With DFT-r2SCAN, we obtain for the (110) surface of Zr8N3O2 [C2/m] (11.0 Å film) a density of states within about 0.2 eV of the Fermi level of 0.586 states/eV per atom.
Calculations on Cd4ZnS4Te [Imm2] with PET-OMat-S (machine-learned potential) yield a shear modulus (Hill average) of 16.70 GPa, a Young's modulus (Hill average) of 45.17 GPa, a Poisson's ratio (Hill average) of 0.352, a longitudinal speed of sound in a polycrystal of 3.903 km/s, a transverse speed of sound in a polycrystal of 1.865 km/s and an elastic Debye temperature of 209.1 K.
Calculations on a (100)-oriented surface of BaYNO [Pca2<sub>1</sub>] (10.7 Å slab) with r2SCAN+rVV10 yield an ionization energy of 2.73 eV.
With HSE06@PBE, we obtain for a neutral In antisite on the Ga site in InGaN<sub>2</sub> [R3m] (28 atoms per supercell) a calculated widest gap near the Fermi level of 1.143 eV and a calculated gap between filled and empty levels of 1.143 eV. When In0.5Ga0.5N (alloy, wurtzite, P63mc) is measured, the band gap is 1.75 eV (film, 295 K, optical absorption).
With BLYP, we obtain for a (110)-oriented surface of Pd<sub>8</sub>Si<sub>2</sub>P [C2/m] (11.6 Å slab) a calculated band gap of 0.00 eV.
With SOGGA, we obtain for a two-dimensional crystal of ZrSn<sub>3</sub>Se<sub>8</sub> [P2/m] (1-layer) an ionization energy of 5.80 eV.
With SOGGA, we obtain for an As substitutional on Si (4-fold site) in Ba<sub>2</sub>MgAu<sub>4</sub>Si<sub>3</sub> [P-4m2] (on 1 of 12 sublattice sites) a density of states within about 0.4 eV of the Fermi level of 0.434 states/eV per atom.
With DFT-PBEsol, we obtain for BaIr<sub>2</sub>Sn<sub>2</sub> [P4/nmm] a density of states within about 0.2 eV of the Fermi level of 0.588 states/eV per atom, a shear modulus (Hill average) of 34.13 GPa, a Young's modulus (Hill average) of 92.72 GPa, an elastic constant C11 of 148.6 GPa, an elastic constant C12 of 85.19 GPa and an elastic constant C13 of 90.19 GPa.
Calculations on the neutral Cu vacancy (site 2 of 7) in MnCu<sub>14</sub>Zn [Amm2] (48-atom host supercell, chemical potentials taken from the elemental phases) with DFT-PBEsol yield a defect formation energy of 1.28 eV.
Calculations on a (010)-oriented surface of CaAs<sub>2</sub> [P2<sub>1</sub>/m] (7.5 Å slab) with DFT-HSE06 yield a calculated band gap of 0.00 eV.
With DFT-r2SCAN, we obtain for BiSb<sub>3</sub> [R-3m] a lattice constant a of 8.801 Å, a lattice constant c of 11.84 Å, a density of 7.203 g/cm³, a mean distance to the nearest neighbour of 2.937 Å and a mean distance from Bi to its 6 nearest neighbours of 3.239 Å.
With DFT-PBEsol, we obtain for the neutral Ni vacancy (site 4 of 4) in Ni<sub>9</sub>In<sub>2</sub>Sb [P4/mmm] (48-atom host supercell, chemical potentials taken from the elemental phases) a defect formation energy of 1.03 eV.